First-principles data

Ni3AgSn2Bi (space group Cm), (010) surface, 6.3 Å film; HSE06; calculated energy band gap 0.00 eV
C15 LaCo₂; rMS-RPBEl; calculated energy band gap 0.00 eV
Ba3IrC3N3 (space group P63/m); N12-SX; calculated energy band gap 1.25 eV
Sn5S6Se4 (space group C2/m); r2SCAN+D3(BJ)-ATM (remark: doubtful: the k-points may have missed a band edge, or a crossing of bands); calculated energy band gap 1.32 eV; vs measured: SnS1.2Se0.8 (alloy, P-3m1): band gap = 1.71 eV (300 K, piezoreflectance)